DFT results

With r2SCAN+rVV10, we obtain for beta-Cr2N (space group P-31m) a density of electronic states g(E) within roughly 0.4 eV on either side of the Fermi level of 1.012 states/eV per atom.
With DFT (PBEsol), we obtain for La5CoAu2 intermetallic (space group Pbam) a density of electronic states g(E) within roughly 0.4 eV on either side of the Fermi level of 1.076 states/eV per atom, a shear modulus (VRH average) of 12.87 GPa, a Hill-averaged Young's modulus of 35.76 GPa, a Voigt-Reuss-Hill Poisson ratio ν_VRH of 0.389, a polycrystalline longitudinal sound velocity of 2.866 km s⁻¹ and a polycrystalline transverse sound velocity of 1.222 km s⁻¹.
Calculations on Cs2PbF6 (space group P-3m1) with DFT (PBEsol) yield a shear modulus (VRH average) of 10.06 GPa, a Hill-averaged Young's modulus of 26.14 GPa, an elastic stiffness c11 of 38.70 GPa, an elastic stiffness c12 of 16.73 GPa and an elastic stiffness c13 of 14.61 GPa.
With HSE06 hybrid DFT, we obtain for the (0 1 0) face of ZnSnO3 (zinc metastannate) (space group Pnc2) (slab thickness = 3.9 Å) a computed lowest direct band-gap energy E_dir of 2.412 eV. When bulk ZnSnO3 (R-3) is measured, the band gap is 3.7 eV (powder, optical absorption).
Calculations on Ti3MoRh2 intermetallic (space group P-3m1) with DFT (PBEsol) yield an elastic stiffness c33 of 313.3 GPa, an elastic stiffness c44 of 103.8 GPa, a Voigt-Reuss-Hill Poisson ratio ν_VRH of 0.312, a polycrystalline longitudinal sound velocity of 6.229 km s⁻¹, a polycrystalline transverse sound velocity of 3.255 km s⁻¹ and an elastic-constant Debye temperature TD of 444.0 K.
With r2SCAN meta-GGA, we obtain for the (100) surface of TiTe (space group Pnma) (10.1 Å film) a γ_surf of 1.41 J/m2.
Calculations on BaMgGe (space group Cmcm) with r2SCAN meta-GGA yield an atomic volume of 30.9 Å³ per atom. Experiment gives BaMgGe (P4/nmm) a volume of 28.42 Å³/atom (diffraction).
With r2SCAN+D3(BJ), we obtain for niobium at the hafnium position (site 1 of 2) in hafnium tin sulfide HfSnS4 (space group P3m1) (site fraction 1/6) a computed widest band gap in the vicinity of the Fermi level of 0.781 eV and a computed energy gap between occupied and unoccupied states of 0.000 eV.
With DFT (PBEsol), we obtain for boron at the zinc position in a sheet of ZnMoO4 (zinc molybdate) (site fraction 1/6) (remark: doubtful: the cell isn't fully relaxed) an ionisation energy of 4.93 eV.
With HSE06 hybrid DFT, we obtain for Ca2Cu7Al3 intermetallic (space group P2/m) a density of electronic states g(E) within roughly 0.4 eV on either side of the Fermi level of 0.355 states/eV per atom.
Calculations on the (1 1 0) face of lanthanum hydride La2H5 (space group I41/amd) (slab thickness = 3.9 Å) with DFT (PBEsol) yield a work function of 2.12 eV.
Calculations on the (1 1 1) face of Rh3Ni intermetallic (space group Pm-3m) (slab thickness = 10.7 Å) with r2SCAN meta-GGA (remark: doubtful) yield a work function of 5.03 eV.